HSE06+D3 run on monoclinic HfSe3 (P21/m), +2% uniaxial strain along [100] finished: volume per atom = 24.1 Å³ per atom
LDA run on AgAlS2 (R3m) finished: volume per atom = 17.5 Å³ per atom; vs lab value: AgAlS2 (P3m1): volume 18.14 Å³/atom (diffraction)